Computed values

[PBE] rutile-type magnesium dihydride: cell volume per atom = 10.3 Å^3/atom; vs observed: volume 10.27 Å³/atom (diffraction)